- BaAuO2 (space group P63/mmc), (11-20) face, d_slab = 10.5 Å: mTASK electron work function 4.08 eV
- Nb2Cu, (001) slab, about 9 Å thick, with zirconium in place of the outermost niobium: r2SCAN electron work function 3.97 eV
- SmPt2Ge2 (space group P4/nmm), (1 0 0) face, d_slab = 4.3 Å: PBEsol electron work function 4.00 eV
- Ag2PdSn (space group P-6m2), (11-20) face, d_slab = 6.0 Å: r2SCAN+SOC electron work function 4.35 eV
- WIrO4 (space group Cmmm), (0 1 0) face, d_slab = 13.4 Å: LDA electron work function 4.86 eV
- Hf4NiAl (space group P4/mcc), (1 0 1) face, d_slab = 8.1 Å: r2SCAN+rVV10 electron work function 3.84 eV
- RhPd, (0001) slab, ~9 Å thick ({0001} of the parent hexagonal lattice), outermost Pd replaced by Ni: HSE06 (remark: doubtful) electron work function 3.91 eV
- ordered Hf0.5Ti1.5P (space group I4mm), (1 0 0) face, d_slab = 3.6 Å: r2SCAN electron work function 3.62 eV
- ordered Mg0.2Zn0.8Pt (space group P4/mmm), (1 0 1) face, d_slab = 8.5 Å: SCAN+rVV10 electron work function 4.42 eV
- UOs2 (space group P63/mmc), (10-10) face, d_slab = 4.7 Å: BEEF-vdW electron work function 3.88 eV
- La2YSb2 (space group P4/mbm), (100) surface, 12.5 Å film: HSE06 electron work function 3.20 eV
- Sb2SeTe2, neutral tellurium antisite on the antimony site (Te_Sb) (next to 2 Se and 4 Te) in a sheet, calculated in a cell of 20 atoms: PBEsol electron work function 4.44 eV
- Ca2Pd6Ge3 (space group P-62m), (10-10) face, d_slab = 18.9 Å: HSE06 electron work function 3.66 eV
- LaN2 (space group C2/c), (010) surface, 6.1 Å film: r2SCAN+SOC electron work function 2.24 eV
- LiVTiSe4 (space group Cm), (0 1 0) face, d_slab = 8.7 Å: PBEsol electron work function 4.99 eV
- HfAu5Zn4 (space group P4/mmm), (1 1 0) face, d_slab = 6.6 Å: r2SCAN electron work function 4.53 eV
- NiAu4Cu5 (space group P4/mmm), (110) surface, 7.9 Å film: PBEsol electron work function 5.02 eV
- Hf2Mo2C3 (space group C2/m), (1 1 0) face, d_slab = 9.0 Å: HSE06 electron work function 2.82 eV
- diyttrium carbide electride (space group R-3m), (10-11) face, d_slab = 12.2 Å: r2SCAN electron work function 2.86 eV [experiment: Y2C (R-3m): work function 2.9 eV (polycrystal, photoelectron spectroscopy)]
- La3Pt2NiSn3 (space group P-62m), (10-10) surface, 19.7 Å film: r2SCAN electron work function 2.77 eV
- Ta2AgAl3 (space group P63/mmc), (10-10) face, d_slab = 4.5 Å: r2SCAN electron work function 4.40 eV
- CaCu9Cd2 (space group P4/mbm), (1 0 0) face, d_slab = 12.4 Å: HSE06 electron work function 4.25 eV
- Ni2Al2Se5 (space group P-3m1), sheet, 2 layers: rVV10 (remark: not the ground state; doubtful) electron work function 4.06 eV
- CrMnCoSi (space group F-43m), (1 1 0) face, d_slab = 5.9 Å: r2SCAN electron work function 4.34 eV